DFT results

Q: What does SCAN+rVV10 give for Mo3AsP2 (P-62c, #190)?
A: The calculated electronic band gap is 0.00 eV.

Task: estimate the GGA-PBEsol result for Mg4CsPAs2 (P4/mmm, #123) ((100) biaxial strain, ε = -2%).
Answer: energy relative to the unstrained structure 4.631 meV/atom and ⟨σ_∥⟩ (tension positive) -1.497 GPa

Q: What does GGA-PBEsol give for TiHfMg2N4 (P2/m, #10) (remark: doubtful)?
A: The effective mass of electrons is 0.39 m_e.

Q: What does vdW-DF3-opt1 give for Pt2S2SeTe (Pm, #6) ([010], [100] shear strain component = +2.25%)?
A: The density of states within about 0.2 eV of the Fermi energy is 0.259 states/eV per atom, the energy relative to the unstrained structure is 1.377 meV/atom and the shear stress component is 0.994 GPa.

Q: What does GGA-PBEsol give for Ca2WO5 (C2/c)?
A: The speed of sound (shear waves, polycrystal) is 3.292 km s⁻¹ and the elastic Debye temperature θ_D is 462.5 K.

Q: What does GW (G₀W₀@PBE) give for AlLiK2H6 (Fm-3m, #225) (external pressure of 3 GPa)?
A: The calculated minimum vertical band gap is 5.374 eV.

Q: What does r²SCAN give for Cd2RbBO3Cl2 (R32, #155)?
A: The volume per atom is 25.5 Å3/atom.

Q: What does GGA-PBEsol give for MgS (F-43m)?
A: The volume per atom is 22.6 Å3/atom.
Experiment gives MgS (Fm-3m) a volume of 17.61 Å³/atom (diffraction).

Q: What does r²SCAN give for MoWTaAg (Cmm2, #35)?
A: The volume per atom is 16.6 Å3/atom.

Task: estimate the r²SCAN result for alpha-V2O5 ((001) biaxial strain, ε = +0.5%).
Answer: softest optical mode frequency at q = 0 (negative if unstable) 65.98 cm⁻¹, relative permittivity ε_r (electronic contribution, averaged over directions) 5.072 and long-wavelength index of refraction (isotropic average) 2.252
Experimentally, unstrained V2O5 (Pmmn) has an electronic permittivity of 4 and a refractive index of 2.42.

Task: estimate the vdW-DF-cx result for Mo6RhAl (Pm-3) (remark: doubtful: the average over energy may be far from the value at the Fermi level itself, and can even change the other way).
Answer: density of states within about 0.2 eV of the Fermi energy 0.989 states/eV per atom

Task: estimate the r²SCAN result for Zn3CdS4 (P-43m, #215).
Answer: softest optical mode frequency at q = 0 (negative if unstable) 71.40 cm⁻¹, orientation-averaged phonon thermal conductivity at 300 K 14.81 W/m·K and average lattice thermal conductivity of the isotopically pure crystal at 300 K 15.59 W/m·K

Q: What does rMS-RPBEl give for AlGaN2 (P4/mmm, #123) ((100) biaxial strain, ε = -1%)?
A: The energy relative to the unstrained structure is 2.572 meV/atom and the ⟨σ_∥⟩ (tension positive) is -6.271 GPa.

Task: estimate the HSE result for SnSi2CGe2 (P3m1).
Answer: calculated electronic band gap 0.00 eV

Task: estimate the HSE result for Al3ZnY2 (P3m1, #156).
Answer: density of states within about 0.2 eV of the Fermi energy 0.371 states/eV per atom

Q: What does HSE give for Sn2Sb2Te5 (Cm, #8)?
A: The E_form is -0.15 eV per atom.

Q: What does HSE give for TaVIr2O8 (Immm) (+1% biaxial strain in the (001) plane)?
A: The calculated electronic band gap is 0.00 eV.

Task: estimate the GGA-PBEsol result for AlNiMo (P-6m2, #187).
Answer: density of states within about 0.2 eV of the Fermi energy 1.369 states/eV per atom, average electron speed at the Fermi level 2.256 10⁵ m/s, electron spin polarization in an energy window around E_F 6.07 %, isotropic shear modulus μ (Hill approximation) 57.63 GPa, VRH Young's modulus 157.5 GPa and C11 281.9 GPa

Q: What does GAM give for Y4SrBaO8 (F-43m, #216)?
A: The ε_s is 17.5.

Q: What does SCAN give for alpha-GeTe ([0001], [1-100] shear strain component = +1.5%)?
A: The energy relative to the unstrained structure is 0.989 meV/atom and the shear stress component is 0.737 GPa.

Q: What does GGA-PBEsol give for FeCa2O3 (Immm, #71)?
A: The theoretical density is 4.223 g cm⁻³, the avg. NN distance r_NN is 2.023 Å, the cell length a is 3.262 Å, the unit cell dimension b is 3.697 Å, the lattice constant c is 12.00 Å and the average nearest-neighbor distance at the 7-coordinate Ca site is 2.430 Å.

Task: estimate the SOGGA result for AlNiCuHf (P63mc, #186).
Answer: volume per atom 14.3 Å3/atom

Task: estimate the r²SCAN result for SnBa2SbO6 (Fm-3m, #225).
Answer: density of states within about 0.2 eV of the Fermi energy 0.082 states/eV per atom

Q: What does r2SCAN0 give for AgAlO2 (P63/mmc) (-1% biaxial strain in the (0001) plane)?
A: The calculated electronic band gap is 3.89 eV.
In experiments on unstrained AgAlO2 (Pna21), the band gap is 2.83 eV.